When a neutral Al vacancy in GaAlNAs [#156] (36-atom cell, μi = μi(pure element)) is calculated with PET-OMat-S (machine-learned potential), the E_form is 0.87 eV. We ran PET-OMat-S (machine-learned potential) on Na3AsP2H18 [#164] and found that its formation enthalpy is 0.12 eV per atom. When a (100) slab of CoFe (ca. 8 Å thick) is calculated with PBE, the total magnetic moment per atom is 2.25 μ_B/atom. When AlB5N6 [#157] is calculated with r²SCAN (remark: doubtful: it includes the strain energy of another functional's geometry), the E_mix (ref. AlN and BN, both P63mc) is 143.5 meV/atom. When a neutral Si vacancy in MoSiC2 [#186] (32-atom cell, μi = μi(pure element)) is calculated with PBEsol, the E_form is 4.29 eV. We ran PET-MAD-S 1.6 (machine-learned potential) on a (110)-oriented surface of Na2PS3 [#12] (thickness t = 16.7 Å) and found that its γ_surf is 0.21 J/m². When fcc palladium is calculated with EAM (force field), the Hill shear modulus is 49.38 GPa, the E_Hill is 136.6 GPa, the elastic tensor component C11 is 232.8 GPa, the elastic tensor component C12 is 175.7 GPa, the elastic tensor component C44 is 71.29 GPa and the Poisson's ratio (Hill) is 0.383. Measurements on it find a shear modulus of 43.6 GPa (fcc), a Young's modulus of 115 GPa, a C11 of 222.13 GPa (single crystal, 293 K, ultrasonic), a C12 of 176.04 GPa (fcc, single crystal, 300 K, adiabatic), a C44 of 71.2 GPa (0 K, adiabatic) and a Poisson's ratio of 0.39 (polycrystal, 295 K). We ran PBE on a Sb dopant on a Ge site (7-fold site) in Pt5NiGe3Si [#38] (1-in-9 replacement) (remark: doubtful: it includes the strain energy of another functional's geometry) and found that its energy of substitution is 0.90 eV. We ran HSE06 on a (11-20) slab of SrCd2Sb2 (thickness ~9 Å, As replacing the outermost Sb atoms) and found that its EA is 2.97 eV. When a (100)-oriented surface of K2MgCl4 [#139] (thickness t = 4.9 Å) is calculated with PBEsol, the EA is 1.75 eV. When a (100)-oriented surface of YSc4N5 [#12] (thickness t = 13.9 Å) is calculated with PET-OMat-S+D3(BJ) (machine-learned potential), the γ_surf is 3.33 J/m². We ran CHGNet 0.3.0 (machine-learned potential) on a (001)-oriented surface of NbPS [#71] (thickness t = 6.0 Å) and found that its γ_surf is 1.05 J/m². When a (110)-oriented surface of zinc-blende gallium phosphide (thickness t = 3.9 Å) is calculated with PBE, the γ_surf is 0.57 J/m². Experimentally, the (110) surface of GaP (F-43m) has a surface energy of 1.9 J/m² (zinc-blende, (110) face). When a neutral Li interstitial in CuAu-ordered In0.5Al0.5As [#115] (32-atom cell, μi = μi(pure element)) is calculated with PBE+D3(BJ) (remark: doubtful: it includes the strain energy of another functional's geometry), the E_form is -0.01 eV. We ran optB88-vdW on ZrAsBr [#156] (remark: doubtful) and found that its hole effective mass mh* harmonically averaged over directions is 1.278 m0. We ran LDA on double perovskite Cs2NaScF6 and found that its formation enthalpy is -3.56 eV per atom. We ran PBEsol on a (100)-oriented surface of TiGeO4 [#65] (thickness t = 9.6 Å) and found that its γ_surf is 0.77 J/m². We ran PBE+D3(BJ) on a (001)-oriented surface of ordered Mg0.6Zn0.4O [#71] (thickness t = 22.5 Å) and found that its EA is 2.86 eV. We ran PBE+D3(BJ) on a two-dimensional (2D) nanosheet of β-gallium selenide (1-layer-thick film) and found that its computed minimum direct energy gap is 2.159 eV. When bulk GaSe (P63/mmc) is measured, the smallest direct gap is 1.97 eV (powder, diffuse reflectance). When Mn2RuGe [#40] is calculated with PBEsol (remark: doubtful), the density of states N(E) averaged over approximately EF ± 0.2 eV is 0.526 states/eV per atom, the electron spin polarization in an energy window around EF is 81.31 % and the highest spin moment of any atom is 2.792 μ_B. When Mo substituting for Fe in LiFeP [P4/nmm] (1 in 8) is calculated with PBEsol (remark: doubtful), the energy of substitution is 1.21 eV. We ran PBE on δ′-niobium nitride and found that its cell parameter a is 2.983 Å and its c-axis lattice parameter is 5.565 Å. Experimentally, it has a = 2.965, c = 5.535 Å (δ', hexagonal). When a (11-20)-oriented surface of AgBiS2 (silver bismuth sulfide) [#166] (thickness t = 6.0 Å) is calculated with PBE (remark: doubtful: it includes the strain energy of another functional's geometry), the γ_surf is 0.52 J/m². When a neutral Zr vacancy in C15 ZrMo2 [Fd-3m] (24-atom cell) is calculated with PBEsol, the density of states N(E) averaged over approximately EF ± 0.4 eV is 0.847 states/eV per atom. We ran EAM (force field) on a (0001)-oriented surface of Re (rhenium) [#194] (thickness t = 11.2 Å) and found that its γ_surf is 2.25 J/m². We ran r²SCAN on a (10-10)-oriented surface of Sn3SeTe2 [#164] (thickness t = 7.6 Å) and found that its ionization potential (IP) is 4.98 eV. We ran PBE on In substituting for Al in Fe3Al [Fm-3m] (1 in 8) and found that its energy of substitution is 1.79 eV. We ran PBEsol on a Sb dopant on a Te site (3-fold site) in SnGe2SeTe2 [#156] (1-in-8 replacement) and found that its cell parameter a is 4.158 Å, its c-axis lattice parameter is 10.46 Å, its average bond length at the dopant site (3 nearest neighbors) is 2.766 Å and its relative change in mean atomic volume is -1.461 %. When chalcopyrite silver aluminum telluride is calculated with MACE-MPA-0 (machine-learned potential), the formation enthalpy is -0.39 eV per atom. We ran PBEsol on B2 cobalt monosilicide and found that its cell parameter a is 2.753 Å, its density is 6.926 g/cc, its average nearest-neighbor distance ⟨dNN⟩ is 2.384 Å and its minimum atomic pair distance r_min is 2.384 Å. As measured, CoSi (P213) has a density of 6.56 g/cm³ (300 K). When Cs2NaGaCl6 [#166] is calculated with r2SCAN+D3(BJ) (remark: doubtful: it includes the strain energy of another functional's geometry), the formation enthalpy is -1.97 eV per atom. We ran LDA on a neutral S vacancy (site 2 of 2) in 4H-zinc sulfide (32-atom simulation cell, Zn-rich chemical potentials) (remark: doubtful: it includes the strain energy of another functional's geometry) and found that its E_form is 2.67 eV.